formula, symmetry, functional, result, observed
Ba3GaAlSi2, Imm2, r²SCAN, elastic constant C11 92.4 GPa; elastic constant C12 14.7 GPa; elastic constant C13 18.0 GPa; elastic constant C22 71.1 GPa; elastic constant C23 24.3 GPa; elastic constant C33 62.9 GPa, -
manganous fluoride (MnF2), P4_2/nmc, r2SCAN+U, antiferromagnetic transition temperature 11 K; mean-field critical temperature 19 K; Curie–Weiss temperature -46 K; bandwidth of spin-wave excitations 2.5 meV; largest spin-wave velocity 0.94 km/s, "MnF2 (body-centred tetragonal, P42/mnm): Curie-Weiss temperature = -82 K; MnF2 (rutile, P42/mnm): Néel temperature = 67.7 K"
Cr4InCuTe8, F-43m, r2SCAN+rVV10, mean Cu Bader volume 17.9 Å³; mean In Bader volume 23.9 Å³; mean Cr Bader volume 12.3 Å³; mean Te Bader volume 35.3 Å³, -
Ag3Y, Pm-3n, r²SCAN, "ε″ (interband, 0.5 eV) 0.11; ε″ (interband, 0.75 eV) 2.6; ε″ (interband, 1 eV) 23; ε″ (interband, 1.25 eV) 41; ε″ (interband, 1.5 eV) 45; ε″ (interband, 2 eV) 30", -
wurtzite mercury(II) telluride, P6_3mc, HSE, calculated E_gap 0.00 eV, "HgTe (F-43m): band gap = 0 eV (a semimetal, at an unstated temperature)"
Sr2AuGa3Sn4, P-4m2, r²SCAN, Ga–Sn nearest-neighbor distance 2.66 Å; Au–Sn nearest-neighbor distance 2.80 Å; Sr–Au nearest-neighbor distance 3.49 Å, -
CrP2S7, C2, r2SCAN+rVV10, elastic constant C11 78.8 GPa; elastic constant C12 24.3 GPa; elastic constant C13 7.2 GPa; elastic constant C22 46.5 GPa; elastic constant C23 6.4 GPa; elastic constant C33 20.7 GPa, -
Ir5MoTi4, P4/mmm, r²SCAN, unscreened plasma energy of the conduction electrons 5.60 eV; smallest principal Drude plasma energy ħω_p 5.23 eV; energy of the lowest-lying plasmon 12.84 eV; solar absorptivity of the opaque material 41 %; T_vis of a 10 nm film 12 %; hyperbolic window width 0.00 eV, -
BiCoTh, F-43m, HSE, calculated E_gap 1.08 eV, -
Ni3CuO4, Cmmm, r2SCAN+U, Cu 3d orbital occupancy per atom 9.3; Cu 3d-band center vs. VBM (occupied states) -4.21 eV; Ni 3d orbital occupancy per atom 8.2; Ni 3d-band center vs. VBM (occupied states) -3.58 eV; O 2p orbital occupancy per atom 5.2; O 2p-band center vs. VBM (occupied states) -4.11 eV, -
IrNiBa2O6, Fm-3m, r2SCAN+U, Ir–O nearest-neighbor distance 1.94 Å; Ni–O nearest-neighbor distance 2.09 Å; Ba–O nearest-neighbor distance 2.85 Å, -
barium monoferrite (Fe2BaS4), I4/m, r²SCAN, barium electric field gradient (V_zz) 7.66 ×10²¹ V/m²; Ba-site field-gradient asymmetry parameter 0.00; Ba quadrupolar coupling constant C_Q (absolute value) 43.7 MHz; highest pure quadrupole resonance frequency of barium 21.8 MHz; iron electric field gradient (V_zz) -2.46 ×10²¹ V/m²; Fe-site field-gradient asymmetry parameter 0.00, -
ZrMg2N2, P-3m1, r2SCAN+rVV10, "lightness in the CIE L*a*b* color space 69; CIELAB a* 7; yellowness (b*) 35; CIE 1976 a,b chroma 35", -
EuLuPd2, P4/mmm, r²SCAN, mean Eu Bader volume 20.2 Å³; mean Lu Bader volume 14.5 Å³; mean Pd Bader volume 26.1 Å³, -
CaZn2Ge2, I4/mmm, r²SCAN, small-sphere absorption in water over the 400–700 nm range 9.2 μm²/μm³; small-sphere absorption in water over the 700–1350 nm range 4.7 μm²/μm³, -
Al3PdTi2, P6_3/mmc, r²SCAN, worst-axis ρ_0λ 28.2 ×10⁻¹⁶ Ω m²; transport spin polarization -10 %, -
GaZn3Ti12, P4/mmm, r²SCAN, ħω_p 2.44 eV; square root of the mean-square Fermi velocity 2.09 ×10⁵ m/s; ρλ 18.8 ×10⁻¹⁶ Ω m²; smallest intraband plasma frequency 2.31 eV; plasma frequency along the direction where it is highest 2.69 eV; ρλ along the most favorable axis 16.9 ×10⁻¹⁶ Ω m², -
TaZrCeN3, P2_1/m, r²SCAN, R(450 nm) 35 %; R(550 nm) 42 %; R(633 nm) 45 %; R(650 nm) 45 %, -
Y3La5As8, R-3m, r2SCAN+rVV10, As 4p orbital occupancy per atom 4.0; occupied As 4p band center relative to the Fermi level -1.82 eV, -
SnCrV6, Pm-3, r²SCAN, net magnetic moment μ 0.01 μB per atom, -
Cu2K3HP4O14, P-1, r²SCAN, Pugh's ratio B/G 1.73; v_l 5.08 km/s; shear sound velocity 2.90 km/s; Debye-averaged speed of sound 3.23 km/s; Debye temperature 404 K; amorphous limit of the lattice thermal conductivity 1.1 W/mK, -
Li2BrCl, P3m1, r²SCAN, cell volume per atom 22.7 Å^3/atom, -
PtIrLa2, Amm2, r²SCAN, R(450 nm) 55 %; R(550 nm) 55 %; R(633 nm) 55 %; R(650 nm) 55 %, -
Y8C3OS3, R-3m, r²SCAN, real part ε_1 of the complex permittivity for 633 nm light 6.0; imaginary part of the dielectric function at 633 nm 6.3, -
V3SBr6Cl, Cm, r2SCAN+U+rVV10, local magnetic moment on S -0.09 Bohr magnetons, -
AgLuOTe, P4/nmm, r²SCAN, O 2p orbital occupancy per atom 4.9; O 2p-band center vs. VBM (occupied states) -4.62 eV; Te 5s orbital occupancy per atom 1.8; Te 5s-band center vs. VBM (occupied states) -11.36 eV; Te 5p orbital occupancy per atom 4.7; Te 5p-band center vs. VBM (occupied states) -2.66 eV, -
PdGdNaO3, C2/m, r²SCAN, cell volume per atom 13.4 Å^3/atom, -
Tl5Nb2S4Cl9, Immm, r2SCAN+rVV10 shifted to the HSE06 gap, calculated onset energy in excess of the band gap E_g 0.57 eV; lowest photon energy with direct absorption coefficient α_dir ≥ 10 μm⁻¹ 3.32 eV; direct contribution to the absorption coefficient at 589 nm 0.00 per μm; ideal PCE at 0.5 μm absorber thickness (direct transitions only) 4.0 %, -
CaTiSn(PO4)3, R3c, r2SCAN+U, "hole effective mass in the ab plane 28 m0; c-axis hole mass m_h,c 22 m0", -
Ga2ZnAu, P2_1/m, r²SCAN, elastic constant C44 23.1 GPa; elastic constant C55 7.9 GPa; elastic constant C66 51.4 GPa; elastic constant C15 -1.1 GPa; elastic constant C25 -0.3 GPa; elastic constant C35 13.1 GPa, -
BaIr2Ga9, P6/mmm, r²SCAN, average imaginary part of the interband relative permittivity (800–2500 nm) 16, -
MgZrPd, P-62m, r²SCAN, small-sphere absorption in water over the 400–700 nm range 20 μm²/μm³; small-sphere absorption in water over the 700–1350 nm range 4.4 μm²/μm³, -